{"compound": "Si: the Si(001) surface with 1 B and 4 Cl added, structure 346267", "method": "DFT (r2SCAN)", "relative energy (starting structure = 0) [eV]": -0.35}
{"compound": "calcium dioxide (CaO2)", "space_group": "I4/mmm", "experiment": "formation enthalpy = -661 kJ/mol, or -2.28 eV/atom (298 K)", "method": "DFT (r2SCAN)", "formation energy per atom [eV/atom]": -2.1}
{"compound": "La4 Rh7 Tl6", "space_group": "Im-3m", "method": "DFT (r2SCAN)", "average volume per atom [A^3/atom]": 22}
{"compound": "AlSb:Mg (33% GaSb, [Mg] = 10^19.9 cm⁻³, growth temperature 700 °C, anion share 0.6)", "method": "r2SCAN", "log10 of the hole concentration in cm⁻³": 19.90, "acceptor level above the valence band maximum [eV]": 0.0238, "log₁₀(compensating charge density/cm⁻³)": 16.46, "supersaturation of the dopant [eV]": 0.0568}
{"compound": "Ba2 H1 Pd1(1 0 0) surface", "space_group": "Fd-3m", "method": "DFT (r2SCAN)", "surface energy per unit area [J m-2]": 0.4}
{"compound": "tetragonal BiOCl", "space_group": "P4/nmm", "experiment": "band gap = 3.21 eV (undoped)", "method": "hybrid DFT (HSE06)", "computed bandgap energy [eV]": 3.6}
{"compound": "Zr2HgBiN", "space_group": "P3m1", "method": "DFT (r2SCAN)", "net magnetization [Bohr magnetons per atom]": 0.0}
{"compound": "C15 CaAl2", "space_group": "Fd-3m", "experiment": "volume = 21.49 Å³/atom (diffraction)", "method": "DFT (PBE)", "average volume per atom [A^3/atom]": 21}
{"compound": "B1 C1 V2(0 1 0) surface", "space_group": "Cmcm", "method": "r2SCAN+rVV10", "workfunction [eV]": 4.5}
{"compound": "rubidium metazirconate (Rb2ZrO3)", "space_group": "Cmcm", "method": "DFT (r2SCAN)", "density [g/cm3]": 4.39, "energy above the convex hull of competing phases [meV per atom]": -48, "cohesive energy [eV/atom]": 5.28}
{"compound": "H6 K1 Rb1 Si2", "space_group": "R3m", "method": "DFT (PBE)", "density [g/cm3]": 1.70, "energy above the convex hull of competing phases [meV per atom]": 40, "cohesive energy [eV/atom]": 2.53}
{"compound": "H4 Mg7 O24 P6", "space_group": "P-1", "method": "DFT (r2SCAN)", "net magnetization [Bohr magnetons per atom]": 0.0}